Computed values

Within rVV10, a Br-for-Se substitution in MoSeTe [P$\bar{6}$m2, No. 187] (1 in 8) (remark: doubtful: the moment doesn't fit the electron count, so bands are partly filled on this k-mesh) is found to have a net spin magnetisation per cell of 0.556 Bohr magnetons and a highest spin magnetic moment among all atomic sites of 0.180 Bohr magnetons.
Within DFT (LDA), molybdenum mononitride [P6$_3$/mmc, No. 194] is found to have an electronic density of states near the Fermi level (within about 0.2 eV) of 0.372 states/eV per atom.
A neutral missing Zn atom in ReScTaZn [F$\bar{4}$3m, No. 216] (32-atom cell) was studied in DFT-PBEsol, where its electronic density of states near the Fermi level (within about 0.4 eV) equals 0.657 states/eV per atom.
Within DFT-r2SCAN, a Nb-for-Cr substitution in C40 chromium disilicide [P6$_2$22, No. 180] (1 in 9) is found to have a net spin magnetisation per cell of 0.937 Bohr magnetons and a highest spin magnetic moment among all atomic sites of 0.345 Bohr magnetons.
Within DFT-PBEsol, Ga substituting for Ge (next to 3 Ag and 6 Y) in YAgGe [P31m] (1 in 9) is found to have an energy of substitution of 0.70 eV.
Within DFT (LDA), Ga4AlP5 [R3m] is found to have a CBM effective mass of 0.38 m_e.
In experiments on TiB (Pnma), the formation enthalpy is -160.2 kJ/mol (orthorhombic, 298 K). Within PET-MAD-S 1.6 (machine-learned potential), B27-titanium monoboride is found to have an E$_f$ of -0.92 eV/atom.
Within PET-OMat-S+D3(BJ) (machine-learned potential), MoSe$_2$Te$_2$W [Pm, No. 6] is found to have a volume per atom of 22.5 Å³/atom.
Within DFT (LDA), Ag$_9$AuIn$_2$ [P4/mmm, No. 123] (remark: doubtful) is found to have an electronic density of states near the Fermi level (within about 0.4 eV) of 0.264 states/eV per atom.
In experiments on SiO2 (P42/mnm), the optical gap is 8.75 eV (single crystal, 290 K, optical absorption threshold). stishovite (SiO2) [P42/mnm] was studied in DFT-PBEsol, where its theoretical largest energy gap near the Fermi level equals 4.786 eV and its theoretical gap between the highest occupied and lowest unoccupied levels equals 4.786 eV.
Within MS2, Pd5AuAl9 [P31m] (far pair) (remark: doubtful: it includes the strain energy of another functional's geometry) is found to have an E$_{int}$ of the pair (< 0 for attraction) of 0.064 eV.
Within DFT (LDA), Al$_5$Ga$_2$InN$_8$ [Cm, No. 8] (remark: doubtful: it includes the strain energy of another functional's geometry) is found to have an E$_f$ of -1.45 eV/atom.
Within PET-MAD-S 1.6 (machine-learned potential), a neutral S interstitial in MoReS$_2$Se$_2$ [P1, No. 1] (24-atom cell, from the pure elements) (remark: doubtful: it includes the strain energy of another functional's geometry) is found to have a formation energy E$_f$ of 3.40 eV.
ordered Cd$_{0.75}$Hg$_{0.25}$Te [P$\bar{4}$3m, No. 215] was studied in DFT-PBE, where its volume per atom equals 36.4 Å³/atom.
Within PET-OMat-S (machine-learned potential), the (100) surface of NaMnP [P4/nmm] (5.6 Å film) is found to have a surface formation energy of 0.93 J/m^2.
A neutral missing Sb atom in antimony sulphoiodide [Pnma, No. 62] (24-atom cell, from the pure elements) was studied in SevenNet-0+D3(BJ) (machine-learned potential), where its formation energy E$_f$ equals 2.26 eV.